DFT results

DFT (PBEsol) gives Mo4SiGe (space group I422) a calculated band gap E_g of 0.00 eV. DFT (PBEsol) predicts that SnSr2 (space group Fm-3m) has a calculated band gap E_g of 0.42 eV. r2SCAN+SOC predicts that Tl4HgCd3Cl4 (space group I-42m) (+2.4% (001) biaxial strain, out-of-plane dimension fixed) has a calculated band gap E_g of 0.00 eV. TM predicts that TaHf2Se3Te3 (space group P3m1) (-3% (0001) biaxial strain) has a calculated band gap E_g of 0.00 eV. DFT (LDA) predicts that AuKNaP (space group Ama2) has a calculated band gap E_g of 0.75 eV. hybrid DFT (HSE06) gives ZrGe (space group Pnma) a calculated band gap E_g of 0.00 eV. When it is measured, the band gap is 0 eV (metallic, no gap). HSE03 predicts that SiSe2 (silicon diselenide) (space group I-42d) (+3.6% (001) biaxial strain, out-of-plane dimension fixed) has a calculated band gap E_g of 3.31 eV. Experiment gives unstrained SiSe2 (phase not stated) a band gap of 2.4 eV. DFT (r2SCAN) predicts that Cu4CoNb (space group F-43m) has a calculated band gap E_g of 0.00 eV. QSGW predicts that B2NP (space group R3m) (+4.5% biaxial strain in the (10-10) plane) has a calculated band gap E_g of 0.92 eV. AM05+SOC predicts that CdMgSeS (space group Cc) has a calculated band gap E_g of 1.75 eV. hybrid DFT (HSE06) gives ZnCdMgO3 (space group P3m1) (uniaxial strain ∥ [1-100]: -1.5%) a calculated band gap E_g of 1.98 eV. DFT (PBEsol) gives NbLaBa2O6 (space group R-3) (+0.8% (0001) biaxial strain) a calculated band gap E_g of 3.22 eV. hybrid DFT (HSE06) predicts that Al5PtRu4 (space group P4/mmm) has a calculated band gap E_g of 0.00 eV. r2SCANh predicts that Ge7S2SeTe4 (space group R3m) has a calculated band gap E_g of 0.52 eV. hybrid DFT (HSE06) predicts that Ga2CuLiSe2S2 (space group C2) (+2.4% (010) biaxial strain) has a calculated band gap E_g of 2.44 eV. hybrid DFT (HSE06) predicts that Ba2SiO4 (barium orthosilicate) (space group Fddd) has a calculated band gap E_g of 5.59 eV. r2SCAN+D3(BJ) predicts that ordered In0.5Al0.5Ag3 (space group P-6m2) has a calculated band gap E_g of 0.00 eV. hybrid DFT (HSE06) gives trigonal Cs3Bi2Cl9 (space group P-3m1) a calculated band gap E_g of 4.04 eV. Experiment gives Cs3Bi2Cl9 (Pnma) an optical gap of 3.02 eV (UV-vis absorption). HSE03 gives BaNa2Y (space group P4/mmm) (remark: doubtful: it relaxed to a cell whose proportions differ from the given one's by over 8%) a calculated band gap E_g of 0.00 eV. HSE12s gives Pt5IrNb2 (space group I4/mmm) a calculated band gap E_g of 0.00 eV. hybrid DFT (HSE06) predicts that ScSi2TaO8 (space group I-4) has a calculated band gap E_g of 5.19 eV. DFT (r2SCAN) predicts that MgO2 (magnesium peroxide) (space group Pa-3) (-4.5% (001) biaxial strain, out-of-plane dimension fixed) has a calculated band gap E_g of 4.90 eV. In the lab, MgO2 (Pa-3) shows an optical gap of 4.41 eV (nanostructure, UV-Vis absorption). hybrid DFT (HSE06) predicts that Ru3WTa4 (space group P4/mmm) has a calculated band gap E_g of 0.00 eV. DFT (r2SCAN) predicts that SnO2 (tin dioxide) (space group Pbca) (+0.5% (001) biaxial strain) has a calculated band gap E_g of 1.53 eV. In experiments on SnO2 (phase not stated), the band gap is 3.5 eV (approximate value, undoped n-type). r2SCAN0 predicts that In2Zn3O6 (space group R3m) (-1.5% (0001) biaxial strain) has a calculated band gap E_g of 3.34 eV. In experiments on unstrained In2Zn3O6 (lamellar, wurtzite-type ZnO slabs interspersed with InO3 lamella, R-3m), the band gap is 2.6 eV. DFT (r2SCAN) predicts that Bi4In4HgSe (space group R3m) has a calculated band gap E_g of 0.00 eV. DFT (r2SCAN) gives KMgTeI (space group P3m1) a calculated band gap E_g of 3.19 eV. hybrid DFT (HSE06) gives CdPbS2 (space group Amm2) a calculated band gap E_g of 0.38 eV. hybrid DFT (HSE06) predicts that ordered Hf0.75Zr0.25O2 (space group P-4m2) (-0.75% (100) biaxial strain) has a calculated band gap E_g of 6.02 eV. HISS predicts that SrZrO3 (space group Pnma) (+4.5% shear strain between [010] and [100]) has a calculated band gap E_g of 6.03 eV. HSE06+D3(BJ) gives Hf2TiSe4Te2 (space group P3m1) (+4.5% shear strain between [11-20] and [0001]) a calculated band gap E_g of 0.00 eV. r2SCAN+D3(BJ) predicts that BeSe (beryllium selenide) (space group P4/nmm) (uniaxial strain ∥ [100]: +0.5%) has a calculated band gap E_g of 3.14 eV. In experiments on unstrained BeSe (adamantine, F-43m), the band gap is 4.3 eV (300 K).